Simulation summary

According to EAM (force field), CoFe2Ni2Pd (space group C2/m, No. 12) has a volume of 12 Å³/atom. At the HSE level, Ca2O2S2Sn (space group Pbam, No. 55) shows a volume of 18 Å³/atom. At the r²SCAN level, Zr4Al (space group I4/m) shows a volume of 22 Å³/atom. According to GGA-PBEsol, GaMgN4PZn (space group Pc, No. 7) has a volume of 11 Å³/atom. According to GGA-PBEsol, CoMn (space group Pmma, No. 51) has a volume of 10 Å³/atom. When CuInSe2 (I-42d) is measured, the volume is 24.24 Å³/atom (diffraction). At the LDA+U level, CuInSe2 (space group I-42m, No. 121) shows a volume of 24 Å³/atom. According to r²SCAN, CuInSe2SnTe2 (space group P1, No. 1) has a volume of 30 Å³/atom. At the rev-vdW-DF2 level, MnNiS4 (space group C2/m, No. 12) shows a volume of 16 Å³/atom. At the HSE level, Ba2BiHg2K2Sb (space group P-4m2, No. 115) shows a volume of 37 Å³/atom. According to HSE, MgSe2Zn (space group I-42d, No. 122) has a volume of 25 Å³/atom. In the lab, Cd2O7Ta2 (Fd-3m) shows a volume of 12.71 Å³/atom (diffraction). At the r²SCAN level, Cd2O7Ta2 (space group C2/m, No. 12) shows a volume of 16 Å³/atom. According to GGA-PBEsol, Nb3W (space group R-3m, No. 166) has a volume of 17 Å³/atom. According to r²SCAN, SrAuP (space group P213) has a volume of 24 Å³/atom. According to GGA-PBEsol, As2Au3Ba6Sb (space group Immm, No. 71) has a volume of 31 Å³/atom. At the SevenNet-0 (machine-learned potential) level, Co2CuNi (space group R3m, No. 160) shows a volume of 11 Å³/atom. According to GGA-PBEsol, As2KNaRb4 (space group P-6m2, No. 187) has a volume of 37 Å³/atom. At the GGA-PBEsol level, B2FeMn (space group Pmc21, No. 26) shows a volume of 8 Å³/atom. According to r²SCAN, Al2NP (space group R3m, No. 160) has a volume of 15 Å³/atom. At the GGA-PBEsol level, I5LiNa4 (space group Immm, No. 71) shows a volume of 31 Å³/atom. At the PET-OMat-S (machine-learned potential) level, AgCa2Cu3Ni6 (space group Imm2, No. 44) shows a volume of 15 Å³/atom. According to r²SCAN, Al3Zr5 (space group Fmmm, No. 69) has a volume of 20 Å³/atom. According to GGA-PBEsol, Rb2Pt4Se3S3 (space group P1) has a volume of 25 Å³/atom. At the GGA-PBEsol level, HgMgS4Zn2 (space group R3m, No. 160) shows a volume of 21 Å³/atom. According to r²SCAN, La2Sc2Ge2N (space group I4/mmm) has a volume of 22 Å³/atom.